rock salt SnTe was studied in PBEsol, where its a equals 6.290 Å, its calculated density equals 6.573 g/cm3 and its average nearest-neighbour interatomic distance equals 3.145 Å. Experiment gives it a = 6.304 Å (NaCl structure) and a density of 6.445 g/cm³ (cubic, 298 K).

Within PBE, Ga6Cr6Hf (Immm, #71) is found to have an a of 5.019 Å, a b lattice parameter of 8.600 Å and a unit-cell edge length c of 8.617 Å.

51R-SiC (-0.75% axial strain in the [0001] direction) was studied in r2SCAN, where its a equals 3.080 Å, its unit-cell edge length c equals 127.5 Å, its calculated density equals 3.242 g/cm3, its average nearest-neighbour interatomic distance equals 1.880 Å, its distance from carbon to the closest atom in its first coordination shell equals 1.877 Å and its longest center-to-vertex distance in the C coordination polyhedron equals 1.885 Å. As measured, unstrained SiC (51R, R3m) has a = 3.079, c = 128.43 Å and a density of 3.218 g/cm³ (300 K).

Within r2SCAN, Al2NiCo (P2_1, #4) (-3% axial strain in the [100] direction) is found to have an a of 4.428 Å, a b lattice parameter of 4.601 Å, a unit-cell edge length c of 4.609 Å, a calculated density of 6.070 g/cm3, an average nearest-neighbour interatomic distance of 2.360 Å and a distance from aluminum to the closest atom in its first coordination shell of 2.350 Å.

Within PBE, Ti2Ba2N3F3 (Cm, #8) (+1.6% biaxial strain parallel to (010)) is found to have an a of 5.895 Å, a b lattice parameter of 5.778 Å, a unit-cell edge length c of 9.108 Å, a calculated density of 5.024 g/cm3, an average nearest-neighbour interatomic distance of 2.114 Å and a distance from fluorine to the closest atom in its first coordination shell of 2.079 Å.

Within PBE, HfAl2SrO6 (P4/mmm, #123) (under 1.5 GPa pressure) is found to have an a of 3.709 Å, a unit-cell edge length c of 7.435 Å, a calculated density of 6.755 g/cm3, an average nearest-neighbour interatomic distance of 1.992 Å, a distance from hafnium to the closest atom in its first coordination shell of 2.456 Å and a longest center-to-vertex distance in the Hf coordination polyhedron of 2.623 Å.

NiCo3Si8 (C2/m, #12) (+0.8% biaxial strain parallel to (100)) was studied in PBE, where its a equals 12.54 Å, its b lattice parameter equals 3.825 Å, its unit-cell edge length c equals 6.622 Å, its calculated density equals 4.890 g/cm3, its average nearest-neighbour interatomic distance equals 2.317 Å and its distance from cobalt to the closest atom in its first coordination shell equals 2.304 Å.

Ga5AlSb6 (C222) (-3% biaxial strain in the (001) plane) was studied in PBE, where its a equals 6.033 Å, its b lattice parameter equals 18.09 Å, its unit-cell edge length c equals 6.376 Å, its calculated density equals 5.278 g/cm3, its average nearest-neighbour interatomic distance equals 2.661 Å and its distance from aluminum to the closest atom in its first coordination shell equals 2.667 Å.

Within r2SCAN, ordered In0.5Ga0.5As (Cm, #8) (61% unlike-species pairs, Cm ordering) is found to have an a of 21.59 Å, a b lattice parameter of 4.159 Å, a unit-cell edge length c of 7.234 Å, a calculated density of 5.433 g/cm3, an average nearest-neighbour interatomic distance of 2.505 Å and a conventional unit cell angle β of 109.3 °.

Within PBEsol, Fe2CoPt3Ni2 (Pmm2) (+0.5% biaxial strain in the (001) plane) is found to have an a of 3.726 Å, a b lattice parameter of 3.738 Å, a unit-cell edge length c of 7.260 Å, a calculated density of 14.34 g/cm3, an average nearest-neighbour interatomic distance of 2.582 Å and a distance from platinum to the closest atom in its first coordination shell of 2.567 Å.

Within PBE, InYGeSiO7 (P1, #1) is found to have an a of 4.865 Å, a b lattice parameter of 5.620 Å, a unit-cell edge length c of 5.688 Å, a calculated density of 4.705 g/cm3, an average nearest-neighbour interatomic distance of 1.788 Å and a distance from germanium to the closest atom in its first coordination shell of 1.754 Å.

Within r2SCAN, V2Ta5C6Si (R3m, #160) (+2% biaxial strain parallel to (0001)) is found to have an a of 3.169 Å, a unit-cell edge length c of 56.44 Å, a calculated density of 11.23 g/cm3, an average nearest-neighbour interatomic distance of 2.213 Å, a distance from silicon to the closest atom in its first coordination shell of 2.756 Å and a longest center-to-vertex distance in the Si coordination polyhedron of 3.169 Å.

Within PBE, Ag2NiPd (Pmmm, #47) is found to have an a of 2.800 Å, a b lattice parameter of 3.938 Å, a unit-cell edge length c of 5.592 Å, a calculated density of 10.26 g/cm3, an average nearest-neighbour interatomic distance of 2.744 Å and a distance from silver to the closest atom in its first coordination shell of 2.705 Å.

Within PBEsol, BaCaTi2O6 (P4/mmm) (+1.5% biaxial strain in the (001) plane) is found to have an a of 3.967 Å, a unit-cell edge length c of 7.732 Å, a calculated density of 5.038 g/cm3, an average nearest-neighbour interatomic distance of 2.106 Å, a distance from titanium to the closest atom in its first coordination shell of 1.878 Å and a longest center-to-vertex distance in the Ti coordination polyhedron of 1.988 Å.

Within PBE, MoRe2O9 (P4/mmm, #123) (-1.2% biaxial strain parallel to (001)) is found to have an a of 3.754 Å, a unit-cell edge length c of 11.44 Å, a calculated density of 6.311 g/cm3, an average nearest-neighbour interatomic distance of 1.878 Å, a distance from rhenium to the closest atom in its first coordination shell of 1.874 Å and a longest center-to-vertex distance in the Re coordination polyhedron of 1.908 Å.

Within r2SCAN, Zn2SrGe2 (I4/mmm, #139) (under 1 GPa pressure) is found to have an a of 4.364 Å, a unit-cell edge length c of 10.49 Å, a calculated density of 6.042 g/cm3, an average nearest-neighbour interatomic distance of 2.705 Å, a distance from zinc to the closest atom in its first coordination shell of 2.572 Å and a longest center-to-vertex distance in the Zn coordination polyhedron of 2.572 Å. In the lab, Zn2SrGe2 (I4/mmm) at ambient pressure shows a = 4.37, c = 10.61 Å.